First-principles data

- ordered Rb0.5K0.5ZnSb (P-3m1): DFT-PBEsol min. optical phonon freq. at Γ (imag. as negative) 34.85 cm^-1, average lattice thermal conductivity at room temperature 2.276 W/(m·K), κL (⊥ c, 300 K) 3.035 W/(m·K), lattice thermal conductivity κL along c at room temperature 0.759 W/(m·K), mean phonon thermal conductivity κph at room temperature, excluding phonon-isotope scattering 2.317 W/(m·K)
- tantalum nitride (P-62m), at a pressure of 6 GPa: PET-MAD-S 1.6 (machine-learned potential) min. optical phonon freq. at Γ (imag. as negative) 165.2 cm^-1
- ordered InAl0.5Ga0.5Se3 (P1), at a pressure of 8 GPa: DFT-r2SCAN average volume per atom 23 A^3/atom
- Al4NAs3 (Pmm2): DFT-HSE06 calculated bandgap energy 0.0 eV
- Sc3SnO (Pm-3m): WC average volume per atom 17 A^3/atom
- Ta2CuAl (I4/mmm): SOGGA ρ0λ along c 29.85 10⁻¹⁶ Ω m²
- Zr2InN (R-3m): rVV10 formation energy from the elements -1.1 eV per atom
- Li2CdSiSe2STe (Cm), +1.6% biaxial strain in the (001) plane: GLLB-SC calculated lowest direct bandgap 2.885 eV
- Mn3BiI3 (Pm): PET-OMat-S (machine-learned potential) (remark: not the ground state) GH 4.45 GPa, VRH Young's modulus 12.07 GPa, VRH Poisson's ratio 0.357, longitudinal acoustic velocity (polycrystalline average) 2.087 km s⁻¹, transverse sound velocity vt of the polycrystalline aggregate 0.986 km s⁻¹, elastic Debye temperature θD 97.29 K
- Na4AuIBrCl (P2/m), uniaxial strain ∥ [001]: +1.6%, transverse dimensions constant: PBE0 calculated bandgap energy 3.5 eV
- MgTeO4 (I-4), on the lattice of MgSeO4: DFT-HSE06 calculated bandgap energy 5.1 eV
- Ba3SrAg4Se6 (Cm), -1.5% biaxial strain in the (100) plane: DFT-HSE06 calculated bandgap energy 2.0 eV
- Co2P2SeS (P21): PET-OMat-S+D3(BJ) (machine-learned potential) GH 120.9 GPa, VRH Young's modulus 290.0 GPa, highest Γ-point phonon frequency of the simulation cell 454.4 cm^-1, mixing energy relative to CoPS and CoPSe in the P213 structure 14.89 meV per atom, VRH Poisson's ratio 0.199, longitudinal acoustic velocity (polycrystalline average) 7.326 km s⁻¹
- Mg3ZnO4 (Pmmm): DFT-PBEsol (remark: without LO-TO splitting) highest-frequency Γ mode without LO–TO splitting 565 cm^-1
- Sc3FeO (Pm-3m): PET-OMat-S (machine-learned potential) GH 58.88 GPa, VRH Young's modulus 144.9 GPa, c11 154.4 GPa, c12 57.07 GPa, c44 66.85 GPa, VRH Poisson's ratio 0.230
- Ni3In2Ag (P6/mmm): DFT-HSE06 N(E) within ~0.2 eV of EF 0.458 states/eV per atom
- HfZrMoRh (P4mm): DFT-PBEsol average volume per atom 17 A^3/atom
- TiMoTaSe6 (P3m1): rVV10 average volume per atom 22 A^3/atom
- BaSiN2 (I-42d), (110) in-plane biaxial strain of +2.4%, no out-of-plane cell relaxation: DFT-PBEsol min. optical phonon freq. at Γ (imag. as negative) 70.46 cm^-1, average high-frequency dielectric constant 6.216, n_avg (long-wavelength limit, mean over directions) 2.493
- ScIrPdIn (I-4m2): r2SCAN+rVV10 average volume per atom 17 A^3/atom
- ordered Mg0.25Zn0.25Cd0.5Te (Cm), (010) in-plane biaxial strain of +3%, no out-of-plane cell relaxation: DFT-PBEsol (remark: doubtful) average high-frequency dielectric constant 8.202, n_avg (long-wavelength limit, mean over directions) 2.864
- Sc3Ir2In3 (P-62m): SevenNet-l3i5 (machine-learned potential) GH 25.83 GPa, VRH Young's modulus 71.00 GPa, c11 139.8 GPa, c12 83.35 GPa, c13 77.84 GPa, c33 103.6 GPa
- Ni2CuIn (I4/mmm): DFT-PBEsol electrical resistivity at 300 K 4 micro-ohm cm
- Ga3B2P3Sb2 (R3m): DFT-HSE06 N(E) within ~0.2 eV of EF 0.084 states/eV per atom
- Ag3AuCu2Sn2 (Amm2): SevenNet-0 (machine-learned potential) average volume per atom 18 A^3/atom
- KTaO3 (Pm-3m), +2% uniaxial strain along [111]: DFT-r2SCAN E_strained − E_unstrained 4.293 meV per atom, σ_uniaxial (tensile > 0) 5.425 GPa
- ZnAsP (I212121): AM05 conduction-band effective mass 0.21 m₀
- Pb3Sn3SeS5 (Cm), -1.5% (100) biaxial strain: DFT-HSE06 min. optical phonon freq. at Γ (imag. as negative) 42.83 cm^-1
- dizirconium silicide (P63/mmc): PET-OMat-S (machine-learned potential) average volume per atom 19 A^3/atom; vs measured: Zr2Si (I4/mcm): volume = 19.29 Å³/atom (diffraction)
- molybdenum triboride (R-3m): r2SCAN+rVV10 N(E) within ~0.2 eV of EF 0.117 states/eV per atom
- zirconium disulfide (R-3m), -0.5% (0001) biaxial strain: HSE06+D3(BJ) average volume per atom 21 A^3/atom
- IrRhZnSn (F-43m): DFT-HSE06 min. optical phonon freq. at Γ (imag. as negative) 136.6 cm^-1